formula; space group; case; theory; V/N [Å3/atom]; lab value
KCaZnTa2N5; Cc; -; HSE06 hybrid DFT; 15.7; -
orthorhombic AlGe3N5; Cmc21, orthorhombic; -; r2SCAN meta-GGA; 12.0; -
monoclinic PtIn2GeS5; P21/m, monoclinic; spin-paired calculation; r²SCAN+rVV10; 21.1; -
monoclinic Li2Zn3P2H2; P21, monoclinic; -; r2SCAN meta-GGA; 14.9; -
orthorhombic Ga6Se; Cmcm, orthorhombic; -; r2SCAN meta-GGA; 23.7; -
orthorhombic AlGe5; Pmm2, orthorhombic; -; r2SCAN meta-GGA; 21.9; -
orthorhombic FeP3N6; Ibam, orthorhombic; -; r²SCAN+rVV10; 10.1; -
rhombohedral BaNi2Fe8O13(TeO3)2; R3, rhombohedral; -; r²SCAN+U+rVV10; 12.5; -
monoclinic KTi2F7; P2/m, monoclinic; -; r²SCAN+U; 13.3; -
R-Nb2O5; C2/m; no spin; r²SCAN+rVV10; 13.9; Nb2O5 (C2/m): volume 14.64 Å³/atom (diffraction)
cubic CoIrBe2; Fm-3m, cubic; -; r2SCAN meta-GGA; 10.0; -
hexagonal Nb3VN4; P63/mmc, hexagonal; -; r2SCAN meta-GGA; 10.5; -
monoclinic Y6O8(O2); C2/m, monoclinic; -; r2SCAN meta-GGA; 13.3; -
V(AsO4)F; P41; -; r²SCAN+U+rVV10; 12.5; -
Sb(BF4)F4; Cmcm; -; r²SCAN+rVV10; 12.8; -
Cr2FeP3; P21/c; -; r2SCAN meta-GGA; 12.6; -